2H-silicon carbide [P6_3mc, No. 186], started as wurtzite
functional: HSEsol
calculated Eg: 3.09 eV
experimental value: band gap 3.2 eV (2H)

α-silicon nitride
functional: PBE0@PBE
calculated Eg: 6.87 eV
experimental value: optical gap 5.6 eV (powder, diffuse reflectance edge)

Pb3STe2 [I4/mmm, No. 139], +1.6% biaxial strain in the (001) plane, other dimensions held
functional: HSE03
calculated Eg: 0.74 eV

NiAs-type MoN [P63/mmc], +0.5% uniaxial strain along [0001]
functional: DFT-PBEsol
calculated Eg: 0.00 eV
experimental value: unstrained MoN (hexagonal, ordered, P63mc): band gap 0 eV (a metal, no gap)

GeBi2Sb2Te7 [P-3m1], +3% uniaxial strain along [11-20], other dimensions held
functional: HSE06@PBE
remark: doubtful: the step to a band edge, which was taken from another method's bands, may not hold here
calculated Eg: 0.37 eV

double perovskite BYNO, +1.5% biaxial strain in the (001) plane
functional: HSE06@PBE
calculated Eg: 4.77 eV
experimental value: unstrained Ba2YNbO6 (Fm-3m): band gap 3.8 eV (powder, diffuse reflectance)

ordered In0.5Al0.5Bi [R3m, No. 160]
functional: DFT-HSE06
calculated Eg: 0.00 eV

BiSb3SeTe5 [Cm, No. 8], -1.5% biaxial strain in the (100) plane
functional: r2SCAN+rVV10
calculated Eg: 0.00 eV

ordered Cd0.5Zn0.5S0.5Se0.5 [Pmm2, No. 25], +1% biaxial strain in the (010) plane
functional: HSE06@PBE
calculated Eg: 1.76 eV
experimental value: Cd0.5Zn0.5S0.5Se0.5 (wurtzite, P63mc): band gap 2.43 eV (film, 300 K, optical transmission)

BaTiO3 [Pm], +1% biaxial strain in the (001) plane
functional: GLLB-SC
calculated Eg: 3.81 eV
experimental value: unstrained BaTiO3 (tetragonal perovskite): band gap 3.2 eV (approximate value)

zirconium(IV) sulfide (ZrS2), free-standing 2D crystal
functional: DFT (LDA)
calculated Eg: 0.96 eV

MgAl [Imma]
functional: DFT-PBE
calculated Eg: 0.00 eV
experimental value: MgAl (phase not stated): band gap 0 eV (metallic, no gap)

Pt3TeSe5 [P3m1, No. 156]
functional: DFT (LDA)
calculated Eg: 0.00 eV

rutile titania, +1.8% shear strain between [110] and [001]
functional: DFT-HSE06
calculated Eg: 3.31 eV
experimental value: unstrained TiO2 (rutile, P42/mnm): band gap 3.03 eV (bulk)

CaZrSb2 [R-3m, No. 166]
functional: DFT-PBEsol
calculated Eg: 0.00 eV

TiSnSi2O8 [Imm2, No. 44]
functional: HSEsol
calculated Eg: 3.50 eV